Formula & Space group & Theory & Remark & Result & expt. \\
\hline
Hf$_3$BN$_2$ & Cmcm & DFT (r2SCAN) & - & lowest principal value of ρ$_e$-ph at 300 K from the r2SCAN functional 19.06 uOhm cm; ratio of the largest to the smallest principal resistivity calculated with r2SCAN 5.78; electrical resistivity due to phonon scattering at 77 K, calculated with Ziman's formula and the r2SCAN functional 3.38 uOhm cm; r2SCAN phonon-limited TCR at 300 K 0.426 % per K; Drude relaxation time at 300 K (r2SCAN) 8.1 fs; r2SCAN plasma frequency 4.65 eV & - \\
θ-Ni2Si & P63/mmc & DFT-PBEsol & - & volume per atom 10.6 Å3/atom & volume 10.22 Å³/atom (diffraction) \\
chalcopyrite GaCuS$_2$ & I-42d & strained cells' levels (r²SCAN, without spin-orbit coupling) & - & deformation potential E$_{def}$ of the valence band 1.4 eV & - \\
Co$_8$NbHf$_2$Sc(10-14) slab & R3m & DFT (r2SCAN) & - & surface energy σ 2.47 J m⁻² & - \\
Cu$_2$GeTeS$_2$ & Imm2 & hybrid DFT (HSE06) & - & theoretical minimum direct band gap 1.27 eV & - \\
NaPO$_3$ & P2$_1$/c & DFT (r2SCAN) & - & volume per atom 12.1 Å3/atom & volume 13.00 Å³/atom (diffraction) \\
ScAgAl2 & P4/mmm & DFT (r2SCAN) & - & total magnetic moment per atom 0.00 μ_B/atom & - \\
Zn3Zr2O7 & Cmc21 & hybrid DFT (HSE06) & - & enthalpy of formation -2.45 eV atom⁻¹ & - \\
Fe$_2$P$_2$O$_7$ & P2$_1$/c & r²SCAN+U & without scattering by spins & κ$_L$ along a at 300 K (BTE, r2SCAN+U) 1.59 W/m-K; lattice thermal conductivity along the b axis at 300 K (BTE, r2SCAN+U) 2.12 W/m-K; lattice thermal conductivity along the c axis at 300 K (BTE, r2SCAN+U) 1.37 W/m-K; lattice thermal conductivity along the most conductive direction at 300 K (BTE, r2SCAN+U) 2.12 W/m-K; average lattice thermal conductivity of the isotopically pure crystal at 300 K (BTE, r2SCAN+U) 1.70 W/m-K & - \\
HfH$_2$Te(0001) slab & R3m & r²SCAN+rVV10 & may be polar & surface energy σ 0.92 J m⁻² & - \\
L21 AlTiCo$_2$ & - & DFT (r2SCAN) & - & total magnetic moment per atom 0.00 μ_B/atom & saturation moment per atom 0.185 μB (L2_1 Heusler) \\
InZnAsTe & R3m & r²SCAN+rVV10 & - & enthalpy of formation -0.44 eV atom⁻¹ & - \\
CdAgK & Imma & linear response in r²SCAN & - & electron-phonon coupling constant λ 0.32 & - \\
AgF(111) slab & Pm-3m & DFT (r2SCAN) & - & surface energy σ 0.52 J m⁻² & - \\
Ti3NiAl2O & Fd-3m & anisotropic Eliashberg theory in r²SCAN & - & anisotropic Migdal–Eliashberg critical temperature T$_c$ (r²SCAN, SOC-corrected where applicable) 0.5 K & - \\
Ni$_3$O$_4$ & Cmmm & r²SCAN+U & - & enthalpy of formation -1.06 eV atom⁻¹ & - \\